First-principles data

AgTlMnTe2 in F222, at 1.5 GPa / DFT-PBEsol / atomic volume: 26 Å³ per atom
Ni7Mo in P-6m2 / HISS / atomic volume: 11 Å³ per atom
Na6AsPS8 in Pm, uniaxial [001] strain of -1% / SG4 / atomic volume: 26 Å³ per atom
SnMoV2 in Ama2, (010) biaxial strain, ε = -0.75% / PET-OMat-S (machine-learned potential) / atomic volume: 16 Å³ per atom
C6H4BrAsO2 in P1, at p = 2 GPa / r²SCAN+D3(BJ) / atomic volume: 12 Å³ per atom
Cd3Mg2Te5 in I-4m2 / DFT (r2SCAN) / atomic volume: 35 Å³ per atom
AuNiZrSi2 in I-4m2 / DFT (LDA) / atomic volume: 15 Å³ per atom
MnO in P6_3mc / DFT-PBEsol / atomic volume: 13 Å³ per atom; vs measured: MnO (Fm-3m): volume 10.99 Å³/atom (diffraction)